Computed values

compound; symmetry; system; method; computed band gap E_g [eV]; experiment
InTe; R3m; -4.5% biaxial strain in the (0001) plane; HSE06+D3(BJ); 1.08; unstrained InTe (tetragonal TlSe-type, I4/mcm): band gap 0.4 eV (77 K, scanning tunnelling spectroscopy)
rhombohedral WS2; -; strained +3% in shear between [1-100] and [11-20]; HSE06+D3(BJ); 1.59; unstrained WS2 (3R, R3m): optical gap 2.07 eV
ZrTiVO; Immm; -; PBEsol+DMFT; 0.00; -
tetragonal ScBaSiF; P4/nmm, tetragonal; biaxial ε_∥ = -0.75%, (100) plane; GGA-PBEsol; 0.45; -
cubic NiTaSi; F-43m, cubic; biaxial ε_∥ = -2%, (001) plane; r²SCAN; 0.00; -
CsTlHgS2; P2/c; -; r²SCAN; 1.85; -
LaScSe2; R-3m; on the lattice of YScSe2; AM05; 0.00; -
CaRhO6I; P312; on the lattice of BaRhO6I; DD-RSH-CAM; 4.31; -
tetragonal GaAsO4; I41/amd, tetragonal; -; DD-r2SCANH; 4.98; -
rhombohedral GaInSc2N4; R3m, rhombohedral; +2.4% [0001] uniaxial strain; HSE; 1.97; -
monoclinic PtTiSTe3; Pm, monoclinic; -; r2SCAN+D3(BJ)-ATM; 0.00; -
orthorhombic ZrLaGe; Fmmm, orthorhombic; -; r²SCAN; 0.00; -
monoclinic VTa5; P2/m, monoclinic; -; GGA-PBEsol; 0.00; -
hexagonal AlTi4C2As; P-6m2, hexagonal; -; HSE; 0.00; -
RuAsSe; P21/c; on the lattice of FeAsSe; DD-RSH-CAM; 1.28; -
orthorhombic ZnMoB4; Immm, orthorhombic; -; HSE; 0.00; -